Simulation summary

Q: What does HSE06@PBE give for MgZn3O4 (space group Cm, #8)?
A: The theoretical lowest direct bandgap is 3.132 eV.
When Mg0.25Zn0.75O (alloy, wurtzite, P63mc) is measured, the band gap is 3.8 eV (film, 300 K, optical absorption).

Task: estimate the PBEsol result for MgRh4In3 (space group Cmmm, #65).
Answer: V/N 15.8 Å³/atom

Q: What does SCAN give for LaFeSi3 (space group I4mm) (remark: doubtful: it includes the strain energy of another functional's geometry)?
A: The E_form is -0.50 eV per atom.

Task: estimate the PBEsol result for Rh5InAl4 (space group P4/mmm, #123).
Answer: softest optical mode frequency at q = 0 (negative if unstable) 67.82 cm-1

Q: What does r2SCAN give for Sr2BiSbO2S3 (space group P-1, #2) (P-1 ordering, 80% unlike pairs)?
A: The effective mass of electrons is 0.40 m0.

Task: estimate the PBEsol result for Nb2IrCo (space group R-3m, #166).
Answer: net spin moment 0.00 μB per atom

Task: estimate the PBEsol+DMFT result for Ta3Co3Al2 (space group R32, #155).
Answer: largest long-lived d-shell local moment in the paramagnetic state 0.131 Bohr magnetons, largest unscreened (instantaneous) d-shell local moment 1.443 Bohr magnetons and effective mass enhancement 1.200

Task: estimate the r2SCAN result for Hf2Zr6ON (space group Fm-3m) (-0.5% uniaxial strain along [110]).
Answer: theoretical band-gap energy 0.00 eV

Task: estimate the EAM (force field) result for Ta4Mo3 (space group C2/m, #12) ((001) in-plane biaxial strain of +0.5%).
Answer: V/N 17.0 Å³/atom

Task: estimate the Hartree-Fock result for CdHg3Zn4Se8 (space group P3m1) (+0.8% biaxial strain in the (10-10) plane).
Answer: V/N 28.5 Å³/atom

Q: What does rev-vdW-DF2 give for Ta2Mo2S7Te (space group P3m1, #156)?
A: The E_form is -0.99 eV per atom.

Q: What does BLYP give for NaBaTiBiO6 (space group F-43m) (+0.5% biaxial strain in the (001) plane)?
A: The theoretical lowest direct bandgap is 0.754 eV.

Task: estimate the LDA result for ZnCN2 (space group P63/mmc, #194) (remark: doubtful).
Answer: hole effective mass (harmonic mean over directions) 1.043 m0

Task: estimate the PBEsol result for Fe3Rh2 (space group P4/mmm, #123).
Answer: elastic constant C13 180.8 GPa, elastic constant C33 302.3 GPa, elastic constant C44 125.0 GPa, largest local spin magnetic moment μ_spin 3.191 Bohr magnetons, Poisson's ratio (Voigt–Reuss–Hill average) 0.313 and aggregate compressional wave velocity VP 5.909 km/s

Q: What does HSE06 give for Ag2ZnSiS2Te2 (space group C2, #5)?
A: The E_form is -0.37 eV per atom.

Task: estimate the HSE06 result for La2NiSb (space group Pnma, #62).
Answer: theoretical band-gap energy 0.00 eV

Task: estimate the HSE12s result for Zr2Al3 (space group Fdd2, #43).
Answer: DOS near EF (about ±0.2 eV) 0.425 states/eV per atom

Task: estimate the PET-OMat-S (machine-learned potential) result for ScHfAu4 (space group C2/m, #12).
Answer: compression modulus 135 GPa

Task: estimate the GFN1-xTB (tight binding) result for GeSi7C2 (space group Imm2, #44) (+2.25% [010]/[001] shear strain).
Answer: DOS near EF (about ±0.2 eV) 0.064 states/eV per atom

Task: estimate the SevenNet-l3i5 (machine-learned potential) result for Hf2TiVO8 (space group Pmmn, #59).
Answer: maximum phonon frequency at Γ (simulation cell) 773.6 cm-1 and total-energy difference E − E(ordered Imm2) -0.955 meV/atom

Q: What does PBEsol give for A15 Ta3Au ((111) in-plane biaxial strain of -1%)?
A: The DOS near EF (about ±0.2 eV) is 1.431 states/eV per atom, the E_strained − E_unstrained is 1.939 meV/atom and the average in-plane stress (tensile positive) is -2.020 GPa.

Task: estimate the HSE06 result for Cs2PdH6 (space group Fm-3m, #225) (with the lattice vectors of Rb2PdH6).
Answer: theoretical band-gap energy 4.23 eV

Q: What does r2SCAN give for PbMoF6 (space group P312, #149) (uniaxially strained by -1.5% along [0001])?
A: The V/N is 17.1 Å³/atom.

Task: estimate the r2SCAN result for LaIr2Sn2 (space group I4/mmm, #139).
Answer: DOS near EF (about ±0.2 eV) 0.379 states/eV per atom, modulus of rigidity (Hill average) 55.72 GPa, Hill Young's modulus EH 145.1 GPa, elastic constant C11 182.9 GPa, elastic constant C12 99.40 GPa and elastic constant C13 86.88 GPa

Task: estimate the PBEsol result for Sr2ZrPtO6 (space group I4/m, #87).
Answer: softest optical mode frequency at q = 0 (negative if unstable) -61.68 cm-1

Q: What does PET-MAD-S 1.6 (machine-learned potential) give for La3Au3Sb2AsH3 (space group R3, #146) (remark: without LO-TO splitting)?
A: The top zone-centre optical mode is 1195 cm-1.

Q: What does RPA@r²SCAN give for ZrRuFeGe (space group F-43m, #216)?
A: The E_form is -0.44 eV per atom.

Q: What does LDA give for C8H18N2S4 (space group C2/m, #12) (remark: doubtful: it includes the strain energy of another functional's geometry)?
A: The E_form is -0.21 eV per atom.

Q: What does LDA give for Pb3S2Se (space group P63/mmc, #194)?
A: The hole effective mass (harmonic mean over directions) is 0.258 m0.

Q: What does HSE06 give for PdIn2Br4Cl2 (space group I4/mmm, #139) (-1.5% strain along [001], no Poisson relaxation)?
A: The theoretical lowest direct bandgap is 0.954 eV.

Q: What does PBEsol give for Rb2ScRuO6 (space group Fm-3m, #225)?
A: The E_form is -1.81 eV per atom.

Task: estimate the BEEF-vdW result for 4H-Ag (space group P63/mmc) (+3% shear strain between [1-100] and [11-20]).
Answer: DOS near EF (about ±0.2 eV) 0.283 states/eV per atom, Fermi-surface average of vF 13.92 10⁵ m/s, E_strained − E_unstrained 0.868 meV/atom and τ 0.636 GPa